Computed values

We ran r²SCAN+rVV10 on H2 O1 Sn2 in C2/m, No. 12 (cell parameters taken from Sn2OF2) and found that its lowest optical phonon at the zone centre (negative if imaginary) is 40.63 cm⁻¹.
When Ag2 Br1 I1 in P42cm, No. 101 is calculated with G0W0+BSE, the refractive index at 589 nm with excitons is 2.231.
When S3 Se2 Te1 Zn6 in P-4m2, No. 115 is calculated with GGA-PBEsol, the formation energy is -0.67 eV per atom.
We ran r²SCAN on Mg2SiO4 (magnesium orthosilicate) in P-3m1, No. 164 (-1.2% strain applied along the [1-100] axis) (remark: without LO-TO splitting) and found that its highest zone-center phonon is 984 cm⁻¹. Experiment gives unstrained Mg2SiO4 (Fd-3m) a highest zone-centre phonon of 834 cm⁻¹ (Raman).
When Hf1 Nb8 Ti1 in Cmmm, No. 65 (under biaxial strain of +1.5% in the (010) plane) is calculated with PET-MAD-S 1.6 (machine-learned potential) (remark: without LO-TO splitting), the highest zone-center phonon is 210 cm⁻¹.
We ran r²SCAN on ScTiIr2 in Cmmm and found that its density is 12.63 g/cm³, its mean distance to the nearest neighbour is 2.739 Å, its lattice constant a is 6.095 Å, its lattice constant b is 6.781 Å, its lattice constant c is 3.037 Å and its mean distance from the Ti site to its 14 nearest neighbours is 2.919 Å.
When Ba1 H2 In2 in P-3m1, No. 164 is calculated with HSE, the lowest optical phonon at the zone centre (negative if imaginary) is 78.20 cm⁻¹.
We ran AM05 on Ag3 Co1 La2 Si4 in C222, No. 21 (remark: not the ground state) and found that its density of states within about 0.4 eV of the Fermi level is 0.519 states/eV per atom, its spin polarisation near the Fermi level is -27.74 % and its largest spin moment on one atom is 0.878 μB.
We ran r²SCAN on Cu1 N2 P1 in I-42d, No. 122 (remark: doubtful: two programs disagree under PBEsol) and found that its mean lattice thermal conductivity at 300 K is 16.27 W/(m K), its lattice thermal conductivity across the c axis at 300 K is 14.91 W/(m K) and its mean lattice thermal conductivity at 300 K with a single isotope of each element is 16.34 W/(m K).
We ran HSE on 1T-palladium ditelluride (+2% strain applied along the [11-20] axis) and found that its density of states within about 0.2 eV of the Fermi level is 0.387 states/eV per atom, its mean Fermi velocity is 6.937 10⁵ m/s, its energy relative to the unstrained cell is 2.817 meV/atom and its uniaxial stress, positive in tension is 1.873 GPa.
We ran HSE on Ti2Ru in I4/mmm and found that its density of states within about 0.2 eV of the Fermi level is 0.759 states/eV per atom and its mean Fermi velocity is 3.821 10⁵ m/s.
When Cd1 Hg2 Te4 Zn1 in P-42m, No. 111 is calculated with GGA-PBEsol, the volume is 32.7 Å³ per atom.
We ran r²SCAN on Al5 As3 N2 in R3m, No. 160 (cell parameters taken from Ga5N2As3) and found that its mean distance to the nearest neighbour is 2.142 Å and its mean distance from the Al site to its first shell of neighbours is 2.239 Å.
When Be2 Hg1 Pb1 Te4 in P3m1, No. 156 is calculated with GGA-PBEsol, the formation energy is -0.15 eV per atom.
We ran HSE on Cd2 Ni3 Si1 in R-3m, No. 166 and found that its elastic constant C33 is 295.8 GPa, its elastic constant C44 is 59.21 GPa, its Poisson's ratio (Hill average) is 0.306, its longitudinal speed of sound in a polycrystal is 5.121 km/s, its transverse speed of sound in a polycrystal is 2.708 km/s and its elastic Debye temperature is 377.2 K.
We ran r²SCAN on Ge2 Lu1 O7 Y1 in C2, No. 5 (remark: doubtful: the cells may differ in a second way, such as a distortion that only some of them made, so their differences needn't come from the stated change) and found that its mean electronic relative permittivity is 3.319.
When Sn7Ge in Cm is calculated with vdW-DF-cx, the density of states within about 0.2 eV of the Fermi level is 0.088 states/eV per atom.
We ran r²SCAN+D3(BJ) on Ge3 Pt1 S4 Se2 Te2 in P1, No. 1 (remark: without LO-TO splitting) and found that its highest zone-center phonon is 331 cm⁻¹.
We ran HSE on C4 Ta1 V3 in Pm-3m, No. 221 and found that its density of states within about 0.2 eV of the Fermi level is 0.406 states/eV per atom.
We ran rVV10 on Ag1 Ca1 Cl1 Se1 in R-3m, No. 166 and found that its formation energy is -1.49 eV per atom.
When zincblende aluminum phosphide (under biaxial strain of -0.8% in the (111) plane) is calculated with HSE, the calculated band gap is 2.28 eV. As measured, unstrained AlP (F-43m) has a band gap of 2.45 eV (300 K).
We ran GGA-PBEsol on Eu3 Se2 Sn2 Te3 in R3m, No. 160 and found that its magnetic moment is 2.10 μB per atom.
When F6 Hg1 In1 Mo1 in P312, No. 149 (cell parameters taken from MoZnInF6) is calculated with r²SCAN+rVV10, the largest spin moment on one atom is 1.954 μB.
When Ga2 O5 Zn2 in R3m, No. 160 is calculated with HSE, the calculated band gap is 3.01 eV.
We ran N12 on In3 Sc2 Ti1 in P4/mmm, No. 123 (remark: doubtful) and found that its volume is 20.5 Å³ per atom.
When Al1 As1 P1 Tl1 in P3m1, No. 156 (cell parameters taken from InAlPAs) is calculated with M06-2X, the calculated band gap is 2.84 eV.
When Al1 As1 Ga2 In1 Sb3 in Amm2, No. 38 is calculated with SCAN (remark: doubtful: the gap is so narrow that the bands may be crossed or inverted), the calculated band gap is 0.04 eV.
When Ge3Si in P-4m2 (at 8 GPa) is calculated with GGA-PBEsol, the volume is 20.1 Å³ per atom.
When Mg6Al2N in Fm-3m is calculated with HSEsol+SOC, the volume is 17.9 Å³ per atom.
We ran r²SCAN on Pb2 S1 Sn1 Te2 in P3m1, No. 156 (under biaxial strain of -0.8% in the (0001) plane) and found that its lowest optical phonon at the zone centre (negative if imaginary) is 33.81 cm⁻¹.
We ran PET-OMat-S (machine-learned potential) on As5 Ga5 In1 P1 in Pmm2, No. 25 and found that its mean lattice thermal conductivity at 300 K is 14.56 W/(m K) and its mean lattice thermal conductivity at 300 K with a single isotope of each element is 14.71 W/(m K).
We ran GGA-PBEsol on Ca2In in I4/mmm and found that its phonon-limited resistivity at 300 K is 24.7 μΩ cm.